DFT results

compound, symmetry, theory, mean atomic volume [Å^3/atom], experiment
Mn15O20Br6, Fm-3m, r²SCAN+U, 14, -
cobalt(II) pyrophosphate (Co2P2O7), "P21/c, no. 14", r²SCAN+U, 11, "volume = 10.99 Å³/atom (173 K, diffraction)"
bonshtedtite (sodium iron carbonate phosphate), -, r²SCAN+U, 12, volume = 11.69 Å³/atom (diffraction)
Rb2LiAsO4, "Cmc21, no. 36", r²SCAN, 17, volume = 16.88 Å³/atom (diffraction)